Calculated properties

* CaPd2Au4 (I4/mmm, no. 139): HSE12 theoretical energy gap 0.0 eV
* Zr2PbGeS6Se2 (Cm, no. 8): rVV10 theoretical energy gap 0.5 eV
* α-SnSe, ε = +1.6% along [100], all other strain components zero: PBEsol0 theoretical energy gap 1.6 eV; vs measured: unstrained SnSe (Pnma): band gap 0.88 eV (polycrystal, 95% dense, UV-Vis-NIR reflectance)
* Pb4SSeTe2 (R3m): r²SCAN theoretical energy gap 0.8 eV
* BaAs2B2O7 (R32, no. 155): HSE06 theoretical energy gap 5.2 eV
* Ga4AlAs3N2 (C2, no. 5), under 16 GPa: PBEsol+D3(BJ) theoretical energy gap 0.8 eV
* Ag2ZnPbTe4 (I-42m, no. 121): HSE06 theoretical energy gap 0.0 eV
* Al3P2As (P3m1, no. 156), biaxial ε∥ = +2.25%, (0001) plane: ωB97X theoretical energy gap 6.5 eV
* rock-salt TiN (Fm-3m), +1.5% biaxial strain in the (001) plane: LDA theoretical energy gap 0.0 eV; vs measured: unstrained TiN (rock-salt (B1), Fm-3m): band gap 0 eV (a metal, no gap)
* MgIr3 (Imm2, no. 44): PBEsol theoretical energy gap 0.0 eV
* CsMgCuSe2 (Cmme): DD-r2SCANH theoretical energy gap 4.1 eV
* Cu2CdGeSeTe3 (Cm, no. 8), biaxial ε∥ = -1.5%, (001) plane: HSE03+SOC theoretical energy gap 0.3 eV
* Au2AgCu (Immm, no. 71): HSE06 theoretical energy gap 0.0 eV
* Pd3Au (Cmmm, no. 65): r2SCAN+SOC theoretical energy gap 0.0 eV
* Al2NP (Pmn2_1, no. 31): rMS-RPBEl theoretical energy gap 0.5 eV
* Sc4Ga3N7 (R3m), on the lattice of Sc4In3N7: GW (G0W0@r2SCAN) theoretical energy gap 1.6 eV
* Cs2PoBrCl5 (I4mm, no. 107), +3% (100) biaxial strain, out-of-plane dimension fixed: DD-r2SCANH theoretical energy gap 5.4 eV
* W4S5Se3 (P3m1, no. 156), under 1.5 GPa: HISS+SOC theoretical energy gap 0.8 eV
* B3As2Sb (I-4m2, no. 119), biaxial ε∥ = -2%, (001) plane: GW (G0W0@PBEsol) theoretical energy gap 1.1 eV
* HfZrTiTe6 (R3, no. 146): SCAN+rVV10 theoretical energy gap 0.0 eV
* In3BN3P (P3m1, no. 156), biaxial ε∥ = +1%, (11-20) plane: HSE06 theoretical energy gap 0.0 eV
* Na2LaBiTeS3 (Pm, no. 6), ε = +1% along [001], all other strain components zero: rVV10 theoretical energy gap 1.8 eV
* Pt4Ag6LiAu (I4/mmm, no. 139): HSE12s theoretical energy gap 0.0 eV
* Sc6Ga2N (Fm-3m, no. 225), biaxial ε∥ = +0.5%, (001) plane: OFR2 theoretical energy gap 0.0 eV
* ZrFe4Au (F-43m), -1.5% biaxial strain in the (001) plane, other dimensions held: HSE06 theoretical energy gap 0.0 eV
* Co5Al4Pb (P4/mmm, no. 123): HSE06 theoretical energy gap 0.0 eV
* InAl5Sb6 (P3m1): M06-HF theoretical energy gap 5.4 eV
* K4BeP2 (R-3m): M05 theoretical energy gap 2.9 eV
* AuGaS2 (P4_2/m, no. 84), in the AuAlS2 lattice: HSE06 theoretical energy gap 3.7 eV
* TeO2 (C2/c, no. 15): HSE06+D3(BJ) theoretical energy gap 3.9 eV; vs measured: TeO2 (amorphous): optical gap 3.37 eV
* Ag2HgZrTe4 (I-42m, no. 121): HSE06 theoretical energy gap 0.8 eV
* Pt3Ge (I4/mcm): r²SCAN theoretical energy gap 0.0 eV